Simulation summary

In experiments on RuV (Pm-3m), the volume is 13.50 Å³/atom (diffraction).
Q: What does PET-OMAD-S (machine-learned potential) give for RuV [No. 129]?
A: The volume per atom is 13 Å³ per atom.

Task: estimate the HSE06 hybrid DFT result for AgAuC2Ir2Lu4 [No. 139] (shear strain of +3.38% between the [100] and [001] directions).
Answer: calculated band gap 0.0 eV

Q: What does MACE-MPA-0 (machine-learned potential) give for AlAu4Zn2 [No. 139]?
A: The volume per atom is 18 Å³ per atom.

Q: What does SevenNet-0 (machine-learned potential) give for AsBBaS4 [No. 12]?
A: The E_f is -0.9 eV atom⁻¹.

Task: estimate the rSCAN result for AlGaS2Te [No. 36] (remark: doubtful: it includes the strain energy of another functional's geometry).
Answer: ΔE_mix vs. Cmc21 GaAlS3 and Cmc21 GaAlTe3 64.69 meV atom⁻¹

Q: What does r2SCAN meta-GGA give for CoSiTa4 [No. 97] (+1.6% uniaxial deformation along [110]) (remark: without LO-TO splitting)?
A: The highest Γ-point phonon frequency is 431 cm^-1.

Task: estimate the DFT (PBEsol) result for CoNiO2Te2 [No. 99] ((001)-plane biaxial strain: +2.4%, cell clamped out of plane).
Answer: minimum optical phonon frequency ω_min at the Γ point (imaginary modes negative) 44.04 cm^-1

Task: estimate the HISS result for BaPtAu4 [Cmmm].
Answer: electronic density of states near the Fermi level (within about 0.2 eV) 0.248 states/eV per atom

Task: estimate the PET-OMAD-S (machine-learned potential) result for Bi2O2Se [Immm] (on the lattice of Bi2O2S).
Answer: maximum zone-centre phonon frequency ω_max of the modelled cell 493.9 cm^-1

Task: estimate the DFT (PBEsol) result for Mn4RuTa [No. 216].
Answer: electronic density of states near the Fermi level (within about 0.2 eV) 0.951 states/eV per atom

Q: What does HSE06 hybrid DFT give for PRbZn [No. 194]?
A: The calculated band gap is 1.4 eV.

Q: What does DFT (PBEsol) give for LuRbTe2 [No. 166]?
A: The bulk modulus K is 31 GPa.

Q: What does DFT (PBEsol) give for BCCs [No. 187] (remark: without LO-TO splitting)?
A: The highest Γ-point phonon frequency is 744 cm^-1.

Q: What does GFN1-xTB (tight binding) give for Si3Sn [No. 115] (-1.5% uniaxial deformation along [100])?
A: The elastic strain energy is 1.423 meV atom⁻¹ and the stress along the uniaxial loading direction (positive for tension) is -1.349 GPa.

Experiment gives unstrained CuO3Sr2 (single-chain cuprate, Immm) a band gap of 1.5 eV.
Task: estimate the EV93 result for CuO3Sr2 [No. 71] (+2.4% (001) biaxial strain).
Answer: calculated band gap 0.0 eV

Task: estimate the TM result for KScTeSe [P1].
Answer: hole conductivity effective mass (directional harmonic mean) 0.368 m₀ and ΔE_mix vs. R-3m KScSe2 and R-3m KScTe2 17.26 meV atom⁻¹

In the lab, BP (F-43m) shows a hole mobility of 70 cm²/(V s) (300 K). In the lab, BP (sphalerite, F-43m) shows a hole mobility of 70 cm²/(V s) (300 K, low-temperature form).
Task: estimate the PBEsol on HSE06 bands + spin-orbit coupling result for BP [No. 166] (remark: doubtful).
Answer: μh (300 K, directional average) 2793 cm2/V·s, 300 K ab-plane hole mobility μh 947.4 cm2/V·s and μh,c (300 K) 6484 cm2/V·s

Q: What does r2SCAN meta-GGA give for BaO6PPd [No. 149] (remark: without LO-TO splitting)?
A: The highest Γ-point phonon frequency is 744 cm^-1.

Q: What does B3PW91 give for GeZr2TiO8 [Cmm2] (on the lattice of HfZr2TiO8)?
A: The calculated band gap is 4.0 eV.

Q: What does HSE06 hybrid DFT give for Al3MoRh2 [No. 123]?
A: The minimum optical phonon frequency ω_min at the Γ point (imaginary modes negative) is 115.9 cm^-1.

Q: What does DFT (PBEsol) give for AlB2GaSb4 [No. 25]?
A: The volume per atom is 23 Å³ per atom.

Q: What does PET-OMAD-S (machine-learned potential) give for Cu2Ga2Hg2S5Te [No. 1] (same cell size and shape as Cu2Hg2In2TeS5)?
A: The minimum optical phonon frequency ω_min at the Γ point (imaginary modes negative) is 30.85 cm^-1.

Task: estimate the r²SCAN0 result for NaAu2AlF6 [R-3].
Answer: calculated band gap 3.5 eV

Q: What does PBEsol on HSE06 bands + spin-orbit coupling give for BInPSb [No. 160]?
A: The 300 K ab-plane hole mobility μh is 1468 cm2/V·s and the μp (⊥ stress, avg., 300 K) is 1468 cm2/V·s.

Q: What does r2SCAN meta-GGA give for KRb3Pd2H4 [Amm2]?
A: The electron effective mass m* is 0.36 m₀.

Task: estimate the r2SCAN meta-GGA result for NTi2Zn [No. 194] ((0001)-plane biaxial strain: +2%, cell clamped out of plane).
Answer: minimum optical phonon frequency ω_min at the Γ point (imaginary modes negative) 82.00 cm^-1

Task: estimate the r²SCAN+D3(BJ) result for BeBrCl2Cs [No. 9] (remark: without LO-TO splitting).
Answer: highest Γ-point phonon frequency 606 cm^-1

Q: What does r2SCAN meta-GGA give for Al3NiTi2 [No. 156] (same cell size and shape as Ti2AgAl3)?
A: The average nearest-neighbor distance is 2.708 Å and the average distance from the Ni site to its 12 nearest neighbors is 2.731 Å.

Task: estimate the DD-RSH-CAM result for Li3BN2 [P42/mnm] (at 10 GPa).
Answer: calculated band gap 5.9 eV

Q: What does SevenNet-0 (machine-learned potential) give for Fe3Hf2Pb3Ru3Ti [No. 44]?
A: The volume per atom is 16 Å³ per atom.

Task: estimate the r²SCAN+D4 result for InS3Si [No. 162] (+1% (0001) biaxial strain).
Answer: elastic strain energy 2.205 meV atom⁻¹ and mean in-plane normal stress in the tension-positive convention 1.581 GPa

Q: What does HSE06 hybrid DFT give for Al2GaSb3 [No. 156] (under 6 GPa pressure)?
A: The calculated band gap is 1.5 eV.